When Ag2PRbS4 (I-42m, tetragonal) is calculated with r²SCAN+rVV10, the volume is 22.8 Å³ per atom.
When Ti4SnPN2 (P-6m2) is calculated with DFT-r2SCAN, the volume is 13.2 Å³ per atom.
When CaVF6 (P-1) is calculated with r²SCAN+U, the volume is 15.0 Å³ per atom.
When AgTe (Pnma) is measured, the volume is 25.74 Å³/atom (diffraction). When AgTe (C2/m) is calculated with r²SCAN+rVV10, the volume is 25.4 Å³ per atom.
When La2N4U (Pbam, orthorhombic) is calculated with DFT-r2SCAN, the volume is 16.2 Å³ per atom.
We ran DFT-r2SCAN on As2CoRhZr2 (Pm, monoclinic) and found that its volume is 17.5 Å³ per atom.
We ran r²SCAN+rVV10 on Te4Ti2V (C2/m, monoclinic) and found that its volume is 24.5 Å³ per atom.
Experiment gives Au5Cs7O2 (Immm) a volume of 35.40 Å³/atom (diffraction). We ran DFT-r2SCAN on Au5Cs7O2 (Immm, orthorhombic) and found that its volume is 35.9 Å³ per atom.